DFT (PBE) gives LiPtGa$_2$ (space group Fm-3m) an atomic volume of 14.8 Å^3/atom. Experiment gives it a volume of 13.87 Å³/atom (diffraction).

PBE+U predicts that TiSiO$_4$ (space group F-43m) (using the SnSiO$_4$ cell parameters) (remark: doubtful) has a direction-averaged hole mass m$_h$ (harmonic mean) of 1.799 m0.